Simulation summary

When Mg₃Ga₂O₆ [R3m, no. 160] is calculated with r2SCAN+D3(BJ)-ATM, the volume is 11.0 Å3/atom.
When GeSiC₂ [P6̄m2, no. 187] (uniaxially strained by +1% along [11̄00]) is calculated with PET-OMAD-S+D3(BJ) (machine-learned potential), the energy relative to the unstrained structure is 1.652 meV per atom and the uniaxial stress (tension positive) is 3.971 GPa.
We ran r2SCAN+SOC on GeNb₃C₃Sn [Pmm2, no. 25] ((001) biaxial strain, ε = +1.5%) and found that its electronic DOS in a window of about ±0.2 eV centered on the Fermi energy is 0.466 states/eV per atom.
We ran GLLB-SC on ZrSn₂S₄Se₂ [Cm, no. 8] ((010) biaxial strain, ε = -0.75%) and found that its theoretical band-gap energy is 1.17 eV.
We ran r2SCANh on zinc-blende indium antimonide [F4̄3m, no. 216] and found that its theoretical band-gap energy is 0.44 eV. Experimentally, it has a band gap of 0.16 eV.
We ran PBEsol on SrPt₂ZnIn [I4̄m2, no. 119] and found that its electron-phonon resistivity at 300 K is 11.6 μΩ·cm.
We ran r²SCAN on MnCdZnO₃ [P3̄m1, no. 164] (remark: not the ground state) and found that its theoretical density is 6.949 g/cm^3, its mean distance to the closest neighbouring atom is 2.207 angstrom, its cell length a is 3.155 angstrom, its lattice parameter c is 15.56 angstrom and its average nearest-neighbor distance at the 6-coordinate Mn site is 2.208 angstrom.
We ran HSE06 on Mn₂GeSe₄ [Cmmm, no. 65] (with the lattice vectors of Mn₂SnSe₄) and found that its magnetization M is 0.00 Bohr magnetons per atom.
When BaRh2Sn [R-3m] is calculated with PBEsol, the volume is 24.6 Å3/atom.
When CaSrMgMoO6 [F-43m] is calculated with LDA, the formation energy from the elements is -3.09 eV per atom.
When Mg2CdZnSe4 [R3m] is calculated with PBEsol, the theoretical band-gap energy is 1.23 eV.
When Ag₃AlB₈ [P6/mmm, no. 191] is calculated with HSE06, the theoretical band-gap energy is 0.00 eV.